Calculated properties

1. Ag2HgGeTe2S2 in C2, Bi on Ge's site: the study of a defect (r²SCAN+rVV10, along one configuration coordinate) defect luminescence FWHM at 300 K 0.33 eV, Huang–Rhys parameter S of the defect center 42.7
2. Tl3TaSe4 in I-43m: r2SCAN (remark: no self-trapped carrier was found) self-trapping energy EST of a hole 0.00 eV
3. cubic Rh2MnO4 in Fd-3m, cubic: r²SCAN+U largest local moment 4.04 Bohr magnetons, net magnetization 0.00 T, energy change from FM to the most stable non-FM ordering -10 meV per magnetic atom
4. cadmoselite (cadmium selenide), (10-10) slab: G₀W₀@r²SCAN, with the vacuum from r²SCAN G0W0 ionization potential 6.84 eV, G0W0 electron affinity 5.07 eV; vs experiment: CdSe (hexagonal, P63mc): electron affinity = 4.95 eV; CdSe (wurtzite, P63mc): ionisation energy = 6.62 eV (photothreshold)
5. monoclinic W7Ti8Tl8SeO40F8 in C2, monoclinic: r²SCANh magnetic moment per atom 0.00 μ_B/atom
6. tetragonal In2AsP in P-4m2, tetragonal: r²SCANh magnetic moment per atom 0.00 μ_B/atom
7. trigonal V4Ti2O9 in P-3c1, trigonal, (10-14) slab: r2SCAN γ_surf 1.69 J/m2
8. trigonal Ti2ZrC3 in P-3m1, trigonal: r2SCAN magnetic moment per atom 0.00 μ_B/atom
9. SrHCl in P4/nmm: r²SCAN+U, at the ground state's structure estimated energy of the trivalent cerium 5d state below the bottom of the conduction band 0.83 eV
10. tetragonal Ti5Sr5O13 in P4/m, tetragonal: r2SCAN formation energy -3.24 eV atom⁻¹
11. orthorhombic Cr2Nb2C3 in Cmcm, orthorhombic: r2SCAN D_calc 7.14 g cm⁻³, formation energy with respect to competing phases 183 meV/atom, cohesive energy Ec 6.29 eV atom⁻¹, electronic density of states at the Fermi level N(EF) 0.38 per eV per atom
12. orthorhombic AlPd4Sb in Pnma, orthorhombic: r2SCAN formation energy -0.63 eV atom⁻¹
13. monoclinic sodium iron double molybdate in C2/c, monoclinic: r²SCAN+U formation energy -1.95 eV atom⁻¹
14. rhombohedral SbSiTe3 in R-3, rhombohedral: rev-vdW-DF2 D_calc 5.49 g cm⁻³, formation energy with respect to competing phases -29 meV/atom
15. Li2PdO3 in C2/m: r²SCAN+rVV10 atomic volume 8.9 Å³ per atom
16. tetragonal Zn4TeSe2S in I-42m, tetragonal: r2SCAN D_calc 5.18 g cm⁻³, formation energy with respect to competing phases 21 meV/atom, cohesive energy Ec 2.80 eV atom⁻¹
17. PbMo2O5(SeO3)2 in P-1: HSE06 atomic volume 16.2 Å³ per atom; vs experiment: volume = 14.79 Å³/atom (200 K, diffraction)
18. Ti15TaS32 in R-3m: r2SCAN D_calc 3.37 g cm⁻³, formation energy with respect to competing phases 12 meV/atom, cohesive energy Ec 5.07 eV atom⁻¹, electronic density of states at the Fermi level N(EF) 0.13 per eV per atom
19. tetragonal TlAu2Sc2 in P4/mbm, tetragonal: r²SCAN+rVV10 D_calc 11.29 g cm⁻³, formation energy with respect to competing phases -25 meV/atom, cohesive energy Ec 4.39 eV atom⁻¹, electronic density of states at the Fermi level N(EF) 0.43 per eV per atom
20. trigonal Bi2Sr2S5 in P-3m1, trigonal: r2SCAN high-frequency dielectric constant ε∞ (r2SCAN) 7.15
21. A15 SnZr3 in Pm-3n, cubic, (100) slab: RPBE (remark: on (100), next to Zr) RPBE energy barrier for CO2 dissociation from the molecularly adsorbed state 0.57 eV, RPBE dissociative adsorption energy of CO2 (adjacent fragments) -3.47 eV, transition-state energy ETS for dissociative adsorption of CO2 with the RPBE functional -1.66 eV
22. trigonal AlGa2Fe6 in P-3m1, trigonal: r2SCAN D_calc 7.45 g cm⁻³, formation energy with respect to competing phases 75 meV/atom, cohesive energy Ec 4.22 eV atom⁻¹, electronic density of states at the Fermi level N(EF) 0.51 per eV per atom
23. AgGa2PSe2 in I-4m2, (001) surface: r²SCAN+rVV10 (remark: may be polar) γ_surf 1.16 J/m2
24. triclinic Al3Sr3N5 in P-1, triclinic: a calculation of effective masses (r²SCAN on HSE06's structure, without spin-orbit coupling) conduction-band density of states effective mass 0.35 m_e, hole density-of-states effective mass 5.07 m_e, average effective mass of holes 2.79 m_e, minimum energy separation to the next conduction band for states near the CBM 0.90 eV, lightest principal electron mass 0.32 m_e, largest principal value of the conduction-band effective mass tensor 0.41 m_e
25. Hf2AlSi2 in P4/mbm, (211) surface: r2SCAN work function φ 4.23 eV
26. triclinic RuSn15Bi16O56 in P-1, triclinic: r2SCAN atomic volume 13.8 Å³ per atom
27. tetragonal Cu2CaSi2 in I4/mmm, tetragonal: r²SCAN+rVV10 formation energy -0.44 eV atom⁻¹
28. orthorhombic W3Ti in Immm, orthorhombic, (015) slab: r2SCAN work function φ 4.08 eV
29. rhombohedral ZnRe4Ti5 in R-3m, rhombohedral: r2SCAN surface energy weighted by Wulff facet area fractions 2.65 J/m2, equilibrium morphology flatness 1.13, elongation of the Wulff shape 1, equilibrium crystal shape (ECS) sphericity Ψ 0.96, formation energy ΔEf for a 5 nm crystallite -0.100 eV atom⁻¹
30. orthorhombic Ti2HfC3 in Immm, orthorhombic: r²SCAN, from the Fermi surface ⟨ωp⟩ 3.64 eV
31. Sr7CaSn8F48 in Fm-3m: r²SCAN0 computed band-gap energy 9.59 eV
32. Bi2O2S in Pnnm, interstitial Li: the study of a defect (r²SCAN, against HSE06's band edges) mid-gap defect formation energy in the most favourable chemical-potential limit 0.78 eV, midgap interstitial formation energy E_form relative to the elemental phase -1.52 eV